Computed values

Ni-Cu-Al compound NiCuAl [Imma, orthorhombic], at a pressure of 1.5 GPa
functional: rVV10
density of states within about 0.2 eV of the Fermi level: 0.516 states/eV per atom

Hf4C2AsS [P-6m2, hexagonal]
functional: LDA
density of states within about 0.2 eV of the Fermi level: 0.328 states/eV per atom

CaPdF5 [Immm]
functional: BEEF-vdW
density of states within about 0.2 eV of the Fermi level: 0.221 states/eV per atom

B20-type MnGe, moments aligned ↑↑↓↓
functional: rMGGAC
density of states within about 0.2 eV of the Fermi level: 0.598 states/eV per atom
largest spin moment on one atom: 2.824 μB
measured: MnGe (B20, P213): ordered moment = 1.81 μB (for Mn, neutron powder diffraction)

AuSe2Br6 [P-1], at 4 GPa
functional: MS-B86bl
density of states within about 0.2 eV of the Fermi level: 0.301 states/eV per atom

Ni-Pd-In compound Ni2PdIn2 [P3m1, trigonal]
functional: r²SCAN
density of states within about 0.2 eV of the Fermi level: 0.532 states/eV per atom
shear modulus (Hill average): 40.13 GPa
Young's modulus (Hill average): 108.7 GPa
elastic constant C11: 175.3 GPa
elastic constant C12: 108.0 GPa
elastic constant C13: 79.45 GPa

PdTa2Ge2 [C2/m]
functional: GGA-PBEsol
density of states within about 0.2 eV of the Fermi level: 0.243 states/eV per atom

niobium ruthenium cobalt silicide (Nb2RuCo3Si4) [P-4m2, tetragonal], at a pressure of 15 GPa
functional: LDA
density of states within about 0.2 eV of the Fermi level: 0.439 states/eV per atom

HfSbTe4 [C2/m]
functional: rev-vdW-DF2
density of states within about 0.2 eV of the Fermi level: 0.453 states/eV per atom

NbV5 [P-3m1], +1% uniaxial strain along [0001]
functional: WC
density of states within about 0.2 eV of the Fermi level: 1.683 states/eV per atom

Co-Pt-Ni compound Co5Pt4Ni [P3m1, trigonal]
functional: r²SCAN
density of states within about 0.2 eV of the Fermi level: 0.812 states/eV per atom
spin polarisation near the Fermi level: -62.03 %
largest spin moment on one atom: 2.208 μB

Ca2Pd2Zn [Immm], +5.4% shear strain between [010] and [100]
functional: rMS-RPBEl
density of states within about 0.2 eV of the Fermi level: 0.398 states/eV per atom

Ba-Pd-Au compound Ba4Pd2Au [R-3m, rhombohedral], using the Ca4Pd2Au cell parameters
functional: r²SCAN
density of states within about 0.2 eV of the Fermi level: 0.332 states/eV per atom

CuPt-ordered InAs0.5Sb0.5, at a pressure of 4 GPa
functional: LDA
density of states within about 0.2 eV of the Fermi level: 0.036 states/eV per atom

uranium copper phosphide (UCuP2) [I4/mmm, tetragonal], biaxial ε_∥ = +3%, (001) plane
functional: AM05
density of states within about 0.2 eV of the Fermi level: 1.489 states/eV per atom
spin polarisation near the Fermi level: 64.20 %
largest spin moment on one atom: 1.355 μB

copper aluminum telluride (Cu3AlTe4) [I-42m, tetragonal]
functional: r²SCAN
density of states within about 0.2 eV of the Fermi level: 0.608 states/eV per atom

Y2WMoGe2C [Cm, monoclinic], +3% [001] uniaxial strain, lateral dimensions fixed
functional: r²SCAN
remark: doubtful: the average over energy may be far from the value at the Fermi level itself, and can even change the other way
density of states within about 0.2 eV of the Fermi level: 0.263 states/eV per atom

Sc-Ir-Cd compound ScIr2Cd [Fm-3m, cubic]
functional: v2-sregTM
density of states within about 0.2 eV of the Fermi level: 0.488 states/eV per atom
mean Fermi velocity: 6.500 10⁵ m/s

barium cobalt copper nitride (Ba2CoCuN) [P4/mmm, tetragonal]
functional: LDA
density of states within about 0.2 eV of the Fermi level: 0.443 states/eV per atom

strontium platinum silver arsenide (Sr2Pt4AgAs3) [P-4m2, tetragonal], using the Sr2Pt4AgSb3 cell parameters
functional: GGA-PBEsol
remark: doubtful
density of states within about 0.2 eV of the Fermi level: 0.555 states/eV per atom

SnGeSi4C4 [Cm], -3.6% biaxial strain in the (010) plane
functional: r²SCAN
density of states within about 0.2 eV of the Fermi level: 0.048 states/eV per atom
energy relative to the unstrained cell: 41.90 meV/atom
mean in-plane stress, positive in tension: -15.21 GPa

Ta2NbN3 [P-6]
functional: TPSS
density of states within about 0.2 eV of the Fermi level: 0.107 states/eV per atom

Hf2PtS4Te2 [P3m1, trigonal]
functional: r²SCAN
density of states within about 0.2 eV of the Fermi level: 0.137 states/eV per atom

NbMo5N3 [P3m1]
functional: GGA-PBEsol
density of states within about 0.2 eV of the Fermi level: 0.551 states/eV per atom

ordered BaZn3.5Cd0.5 [P-4m2, tetragonal], +1% axial strain in the [110] direction
functional: GGA-PBEsol
density of states within about 0.2 eV of the Fermi level: 0.720 states/eV per atom
energy relative to the unstrained cell: 0.146 meV/atom
uniaxial stress, positive in tension: 0.146 GPa

Co-Ni-Cu-Sn compound Co2NiCu3Sn2 [Pm, monoclinic], -1% axial strain in the [001] direction
functional: GGA-PBEsol
density of states within about 0.2 eV of the Fermi level: 0.752 states/eV per atom
spin polarisation near the Fermi level: -35.39 %
largest spin moment on one atom: 0.978 μB
energy relative to the unstrained cell: 0.672 meV/atom
uniaxial stress, positive in tension: -1.559 GPa

MnFeAl [I4mm]
functional: WC
density of states within about 0.2 eV of the Fermi level: 0.929 states/eV per atom
mean Fermi velocity: 1.565 10⁵ m/s
spin polarisation near the Fermi level: 33.68 %
largest spin moment on one atom: 0.406 μB

Mg-Ag compound MgAg3 [Pmmn, orthorhombic]
functional: LDA
density of states within about 0.2 eV of the Fermi level: 0.272 states/eV per atom

tungsten sulfide (W2S3) [P21/m, monoclinic], biaxial ε_∥ = +0.5%, (001) plane
functional: GGA-PBEsol
density of states within about 0.2 eV of the Fermi level: 0.395 states/eV per atom
energy relative to the unstrained cell: 0.458 meV/atom
mean in-plane stress, positive in tension: 1.094 GPa

LaIr2Sn2 [I4/mmm]
functional: r²SCAN
density of states within about 0.2 eV of the Fermi level: 0.379 states/eV per atom
shear modulus (Hill average): 55.72 GPa
Young's modulus (Hill average): 145.1 GPa
elastic constant C11: 182.9 GPa
elastic constant C12: 99.40 GPa
elastic constant C13: 86.88 GPa

NbSn2S3Te2Se [Cm, monoclinic]
functional: r²SCAN+rVV10+SOC
density of states within about 0.2 eV of the Fermi level: 0.327 states/eV per atom

ordered W1.5Mo0.5Si [Fmm2, orthorhombic]
functional: GGA-PBEsol
density of states within about 0.2 eV of the Fermi level: 0.627 states/eV per atom